{"formula": "orthorhombic InAlGa2P4", "sg": "No. 38", "xc": "GGA-PBEsol", "V/N [Å³ per atom]": 21}
{"formula": "tetragonal Cs2TeF4Br2", "sg": "No. 139", "xc": "r²SCAN", "maximum phonon frequency at Γ (simulation cell) [cm^-1]": 477.4}
{"formula": "monoclinic CsTl2InBr4", "sg": "No. 10", "xc": "GGA-PBEsol", "remark": "without LO-TO splitting", "top zone-centre optical mode [cm^-1]": 102}
{"formula": "PNS", "sg": "I212121", "xc": "GGA-PBEsol", "minimum optical phonon frequency ω_min at the Γ point (imaginary modes negative) [cm^-1]": 101.6, "average electronic part of the relative permittivity": 5.279, "long-wavelength refractive index n∞ averaged over polarisation directions": 2.297}
{"formula": "tetragonal aluminum arsenate", "sg": "No. 82", "case": "+3% biaxial strain in the (001) plane", "xc": "CHGNet 0.3.0 (machine-learned potential)", "V/N [Å³ per atom]": 18, "observed": "unstrained AlAsO4 (P3121): volume = 13.63 Å³/atom (293 K, diffraction)"}
{"formula": "MgZnI3Br", "sg": "P1", "xc": "r2SCAN+D3(BJ)", "calculated lowest direct band-gap energy E_dir [eV]": 4.086}
{"formula": "orthorhombic Pb7HgTe8", "sg": "No. 47", "xc": "r²SCAN", "ΔEf [eV atom⁻¹]": -0.4}
{"formula": "chalcopyrite ZnSnAs2", "sg": "I-42d", "case": "+0.5% biaxial strain in the (001) plane", "xc": "r²SCAN", "remark": "without LO-TO splitting", "top zone-centre optical mode [cm^-1]": 233}
{"formula": "cubic RuPd3", "sg": "No. 221", "xc": "GGA-PBEsol", "K0 [GPa]": 237}
{"formula": "orthorhombic CaCdHgF6", "sg": "No. 44", "xc": "r2SCAN+D4", "electron band mass [m_0]": 0.51}
{"formula": "tetragonal Ir2NiGa", "sg": "No. 123", "xc": "r²SCAN", "Debye temperature from elastic constants [K]": 348.2}
{"formula": "SrNi2Si", "sg": "Pmmn", "xc": "r²SCAN", "V/N [Å³ per atom]": 18}